TaC (No. 63) | TM | volume 12.0 Å³/atom; vs measured: TaC (Fm-3m): volume = 11.04 Å³/atom (diffraction)
Co4MnVS8 (R3m) | DFT (PBEsol) (remark: doubtful) | volume 14.3 Å³/atom
WMo3Se3Te5 (No. 156), biaxially strained by +3% in the (0001) plane | rev-vdW-DF2 | volume 24.5 Å³/atom
Pd2Ni2GeTi (P4mm) | PET-OMat-S (machine-learned potential) | volume 14.2 Å³/atom
Ba6ScPbO2 (No. 123), 33% unlike-species pairs, P4/mmm ordering | DFT (PBEsol) | volume 32.2 Å³/atom
chalcopyrite AgAlSe2, +0.8% [110] uniaxial strain | WC | volume 24.2 Å³/atom; vs measured: unstrained AgAlSe2 (I-42d): volume = 23.83 Å³/atom (diffraction)
PbSiAs2 (No. 122) | MS1 | volume 25.2 Å³/atom
NiBiO4 (No. 109) | MACE-MPA-0 (machine-learned potential) | volume 12.4 Å³/atom
fluorite-type AuAl2, +2% [110] uniaxial strain | r2SCAN+D3(BJ) | volume 18.1 Å³/atom; vs measured: unstrained AuAl2 (Fm-3m): volume = 18.00 Å³/atom (diffraction)
InGaB2P4 (P1) | DFT (r2SCAN) | volume 16.7 Å³/atom
ZrFe2B4 (No. 71) | SevenNet-0 (machine-learned potential) | volume 9.2 Å³/atom
CaCu2O3 (Pmmn), +3% uniaxial strain along [100] | optB88-vdW | volume 12.7 Å³/atom